According to LDA, Mg<sub>2</sub>Sn<sub>3</sub>CdO<sub>6</sub> (space group P4mm) has a reciprocal of the direction-averaged inverse hole effective mass of 1.227 m_e. According to GGA-PBE, Co<sub>10</sub>LaNd (space group Pmmm) has a formation energy per atom of -0.03 eV atom⁻¹. According to PET-OMat-S (machine-learned potential), ordered W<sub>0.5</sub>Mo<sub>0.5</sub>N (space group P-3m1) has a volume per atom of 10.1 Å^3/atom. At the HSE06@PBE level, SnZnS<sub>2</sub> (space group P-6m2) (under an applied pressure of 0.5 GPa) shows a calculated E<sub>gap</sub> of 1.09 eV. According to SevenNet-l3i5 (machine-learned potential), ordered Mg<sub>0.25</sub>Cd<sub>0.25</sub>Zn<sub>0.5</sub>O (space group Pm) (+1.6% biaxial strain in (001), no Poisson relaxation) has an E(ε) − E(0) of 5.073 meV per atom and an average in-plane normal stress (+ tensile, − compressive) of 3.693 GPa. In experiments on Na2Si2O5 (phase not stated), the formation enthalpy is -589.8 kcal/mol. At the PBE+D3(BJ) level, high-temperature γ-Na<sub>2</sub>Si<sub>2</sub>O<sub>5</sub> (remark: doubtful: it includes the strain energy of another functional's geometry) shows a formation energy per atom of -2.53 eV atom⁻¹. At the GLLB-SC level, SnSi<sub>5</sub>Ge<sub>6</sub> (space group Pm) (ε_[100] = +1.6%, uniaxial) shows a reciprocal of the direction-averaged inverse hole effective mass of 0.138 m_e. At the PBE0 level, ordered MgS<sub>0.5</sub>Se<sub>0.5</sub> (space group P-4m2) (ε_[001] = -1.6%, uniaxial) shows a calculated direct band gap of 4.549 eV. At the LDA level, WZrN (space group P3m1) shows an electronic density of states near the Fermi level (within about 0.2 eV) of 0.325 states/eV per atom and a mean carrier speed at the Fermi energy of 6.078 10⁵ m/s. Experiment gives TiSe2O6 (P21/c) a = 4.741, b = 8.255, c = 6.755 Å (crystal structure determination, on the paper's own axes). At the GGA-PBE level, TiSe<sub>2</sub>O<sub>6</sub> (space group P2<sub>1</sub>/c) ((100) plane strained biaxially by +1.5%) shows a unit-cell parameter a of 4.924 angstrom, a b-axis lattice constant of 8.603 angstrom, a length of lattice vector c of 7.232 angstrom, a mass per unit volume of 3.598 g/cm3, an avg. NN distance r<sub>NN</sub> of 1.748 angstrom and a distance from titanium to the closest atom in its first coordination shell of 1.955 angstrom. At the PBE+U level, Eu2OI2 (space group Ibam) shows a magnetic moment per atom of 2.80 μB/atom. At the Tersoff (force field) level, GeSi11 (space group Cm) (-2.4% biaxial strain in the (001) plane, other dimensions held) shows an E(ε) − E(0) of 17.27 meV per atom and an average in-plane normal stress (+ tensile, − compressive) of -5.979 GPa. Experimentally, unstrained RbBr (NaCl structure, Fm-3m) has a band gap of 7.2 eV. At the GW (G0W0@PBE) level, rock-salt RbBr (space group Fm-3m) (+1.5% biaxial strain in the (110) plane) shows a calculated direct band gap of 6.567 eV. At the GGA-PBEsol level, Sn<sub>2</sub>CdPbS<sub>4</sub> (space group C2/m) shows a volume per atom of 23.4 Å^3/atom. In experiments on Hg (P21/c), the volume is 45.13 Å³/atom (diffraction). According to PET-OMat-S (machine-learned potential), Hg (space group P6/mmm) has a volume per atom of 32.0 Å^3/atom. At the SevenNet-0 (machine-learned potential) level, NbFeCa<sub>2</sub>O<sub>6</sub> (space group P4/mmm) shows a volume per atom of 12.7 Å^3/atom. According to PET-OMat-S (machine-learned potential), ordered GeS<sub>0.5</sub>Te<sub>0.5</sub> (space group Pm) has a volume per atom of 26.7 Å^3/atom. At the vdW-DF level, BAs (space group P6<sub>3</sub>/mmc) (ε_[11-20] = +1.5%, uniaxial) shows an E(ε) − E(0) of 3.683 meV per atom and a σ (uniaxial, tension positive) of 3.730 GPa. At the PW91 level, cubic VSrO<sub>3</sub> (+1% biaxial strain in (111), no Poisson relaxation) shows an electronic density of states near the Fermi level (within about 0.2 eV) of 0.328 states/eV per atom and a largest local magnetic moment (spin contribution) of 0.000 μ_B. At the PET-MAD-S 1.6 (machine-learned potential) level, Ti (space group P6/mmm) (remark: without LO-TO splitting) shows a highest optical phonon frequency at Γ of 217 cm^-1. According to GGA-PBE, fcc Pd has an electronic density of states near the Fermi level (within about 0.2 eV) of 2.244 states/eV per atom and a mean carrier speed at the Fermi energy of 2.748 10⁵ m/s. According to PET-OMAD-S+D3(BJ) (machine-learned potential), W2Mo2SSe7 (space group P3m1) (-2.4% biaxial strain in the (0001) plane) has a volume per atom of 17.8 Å^3/atom. According to GGA-PBEsol, Al<sub>2</sub>PtTi (space group Fm-3m) has a lowest ω<sub>opt</sub>(Γ) (< 0 if imaginary) of 143.4 cm^-1. According to r²SCAN, Ir<sub>6</sub>LiP<sub>4</sub> (space group P-6m2) (in the LiCo<sub>6</sub>P<sub>4</sub> lattice) has an electronic density of states near the Fermi level (within about 0.4 eV) of 0.260 states/eV per atom.